First-principles data

Compound & Symmetry & System & Theory & Remark & Result & lab value \\
\hline
aluminium antimonide & F-43m & - & vdW-DF2 & - & ν (Hill average) 0.225; Vickers hardness (empirical model) 4.036 GPa; polycrystalline longitudinal elastic wave velocity v$_l$ 4.472 km s⁻¹; transverse sound velocity v$_t$ of the polycrystalline aggregate 2.664 km s⁻¹; θ$_D$^el 274.3 K & Poisson's ratio 0.26 (polycrystal, 298 K), Knoop hardness 400 kgf/mm², longitudinal speed of sound 4.85 km/s (298 K), transverse speed of sound 2.84 km/s, Debye temperature 292 K (referred to 0 K) \\
ordered Ta$_{0.5}$Nb$_{0.5}$P & Imm2 & +1% uniaxial deformation along [100] & PBE & doubtful: the k-mesh, or the interpolation on it, may be too coarse & softest optical mode frequency at q = 0 (negative if unstable) 155.9 cm^-1 & - \\
ordered In$_{0.5}$Ga$_{0.5}$P & Fdd2 & - & PW91 & doubtful: it includes the strain energy of another functional's geometry & relative energy vs. Pmn21 ordering -5.737 meV per atom & - \\
RbLi4La & P6/mmm & -3% uniaxial strain along [0001] & PBEsol & - & mean strain normal to the load axis 0.558 % & - \\
MnZnO$_2$ & Pm & constrained to the CoZnO$_2$ lattice & PBEsol & - & average nearest-neighbor distance 1.933 Å; average Mn-site bond length (4 nearest neighbors) 1.969 Å & - \\
Al$_2$ScInN$_4$ & P2/m & +1.6% uniaxial deformation along [001] & SevenNet-l3i5+D3(BJ) (machine-learned potential) & - & energy relative to the unstrained structure 2.712 meV per atom; tension-positive uniaxial stress 5.374 GPa & - \\
ordered Sn$_{0.2}$Si$_{0.8}$C & P3m1 & shear strain of +2.25% between the [1-100] and [11-20] directions & HSE06@PBE & - & calculated bandgap 1.55 eV & - \\
CuGeO$_2$ & P4/nmm & - & LDA & - & mean atomic volume 12.5 Å³ per atom & - \\
W$_2$CrO$_9$ & Cmmm & - & PET-OMat-S (machine-learned potential) & without LO-TO splitting & maximum zone-center phonon frequency (no LO-TO splitting) 872 cm^-1 & - \\
Sb$_2$RuAlO$_6$ & C2/m & pressurized to 3 GPa & PBEsol & doubtful & largest single-site spin moment (m$_{max}$) 0.425 Bohr magnetons & - \\
ordered Hg$_{0.5}$Zn$_{0.5}$Te & P-4m2 & - & PBE & - & lattice constant a 4.524 Å; unit-cell parameter c 6.455 Å; mass density 6.550 g/cc; average nearest-neighbor distance 2.741 Å; smallest first-neighbour distance of mercury 2.862 Å; longest Hg bond length in the first coordination shell 2.862 Å & - \\
ordered Si$_{0.5}$Ge$_{0.5}$ & P6$_3$/mmc & - & LDA & - & bulk elastic modulus 84 GPa & - \\
Sc$_2$Os$_2$O$_7$ & Fd-3m & - & SCAN & - & DOS within ~0.4 eV of E$_F$ 0.192 states/eV per atom; spin polarisation of the electronic states near the Fermi level -81.55 %; largest single-site spin moment (m$_{max}$) 1.622 Bohr magnetons & - \\
NaNbO3 & Amm2 & - & PBEsol & - & mean atomic volume 12.4 Å³ per atom & NaNbO3 (Pbcm): volume 11.92 Å³/atom (diffraction) \\
CdSnS$_2$ & P-6m2 & - & rev-vdW-DF2 & - & mean atomic volume 30.9 Å³ per atom & - \\
RuCu2Al6 & P-3m1 & - & PBEsol & - & mean atomic volume 16.1 Å³ per atom & - \\